Li2GeVO5 (space group P4/nmm) by PBEsol → atomic volume 11 Å3/atom
Sb2Te2Se (space group R-3m) by r²SCAN+D4 → theoretical density 6.19 g/cm^3, energy relative to competing phases 37 meV/atom
AuRbO₂ (space group Cmcm) by HSE06 → computed minimum direct energy gap 3.85 eV, theoretical density 5.90 g/cm^3, energy relative to competing phases -113 meV/atom; vs experiment: density = 6.2 g/cm³ (KCuO2 type, X-ray diffraction)
Ba2SiO3S (space group Cmc21) by PBE → net magnetization 0.0 μB/atom
SrSb₂ (space group P2₁/m) by r²SCAN+rVV10 → net magnetization 0.0 μB/atom
AlAgCl₄ (space group P2₁/c) by r²SCAN+rVV10 → net magnetization 0.0 μB/atom
elpasolite FeKCs₂F₆ by HSE06 → computed band-gap energy 5.3 eV
MnF3 (space group Pnma) by r²SCAN+U → theoretical density 3.56 g/cm^3, energy relative to competing phases -73 meV/atom; vs experiment: MnF3 (triclinic, distorted rhombohedral, P-1): density = 3.66 g/cm³ (powder, X-ray diffraction)
CuCl₂ (space group Pca2₁) by r²SCAN+rVV10 → atomic volume 20 Å3/atom; vs experiment: CuCl2 (C2/m): volume = 21.92 Å³/atom (diffraction)
Sr₃Ba₂Cl₉ (space group Pmmn) by r²SCAN+rVV10 → theoretical density 3.66 g/cm^3, energy relative to competing phases 68 meV/atom, cohesion energy 4.38 eV/atom, density of states at the Fermi energy 0.42 per eV per atom
ZnCuNaF₆ (space group R3̄) by r2SCAN → net magnetization 0.0 μB/atom
Co₇ZnO₈ (space group P3m1) by r²SCAN+U → heat of formation -1.3 eV/atom
SrGeB₂O₆ (space group P1) by PBE → heat of formation -2.3 eV/atom
Al₂Ag₆Si₂O₉ (space group P1̄) by r2SCAN → heat of formation -1.8 eV/atom
Cr₂MgKF₉ (space group P3m1) by HSE06 → Eg (HSE06) 5.46 eV
P₂S₈ (space group C2/c) by r²SCAN+D4 → heat of formation -0.1 eV/atom
Lu(OH)Cl2 (space group P21/m) by HSE06 → computed band-gap energy 6.2 eV
Zr₃O₄Te₂ (space group P4/nmm) by r²SCAN+rVV10 → net magnetization 0.0 μB/atom
Ga₃Pd₂La (space group P6/mmm) by r2SCAN → net magnetization 0.0 μB/atom
CoCaGe (space group Pnma) by r2SCAN → computed band-gap energy 0.0 eV
Cs3AgPt2Te4 (space group C2/m) by r2SCAN → computed band-gap energy 0.8 eV
Pd₂SrSi₂ (space group I4/mmm) by r2SCAN → heat of formation -0.8 eV/atom
CoF₄ (space group Cmc2₁) by r2SCAN → theoretical density 2.62 g/cm^3, energy relative to competing phases 67 meV/atom, cohesion energy 3.39 eV/atom
ZrOSe (space group Pnma) by PBE → theoretical density 6.13 g/cm^3, energy relative to competing phases 128 meV/atom, cohesion energy 6.24 eV/atom
Mn₃NaO₄ (space group I4̄) by r²SCAN+U → theoretical density 4.19 g/cm^3, energy relative to competing phases 133 meV/atom
RuSc₂Te₂ (space group I4̄2d) by HSE06 → computed band-gap energy 0.0 eV
Pb₂K₂TeSe₂ (space group Fdd2) by HSE06 → computed band-gap energy 2.2 eV
AlMoB MAB phase by PBE → atomic volume 12 Å3/atom; vs experiment: volume = 11.61 Å³/atom (diffraction)
RbCs₃Se₂ (space group Pmc2₁) by r²SCAN+rVV10 → atomic volume 41 Å3/atom
V₂CdO₄ (space group Fddd) by r2SCAN → theoretical density 5.63 g/cm^3, cohesion energy 5.36 eV/atom; vs experiment: V2CdO4 (Fd-3m): density = 5500 kg/m³
K2PdBr4 (space group C2/m) by HSE06 → computed minimum direct energy gap 2.79 eV; vs experiment: K2PdBr4 (P4/mmm): optical gap = 1.82 eV (single crystal, 8 K, optical absorption)
Ba₂NBr (space group R3̄m) by r²SCAN, on the structure from r²SCAN+rVV10, of the electrons alone, at long wavelengths → r2SCAN refractive index 2.232, r2SCAN birefringence 0.108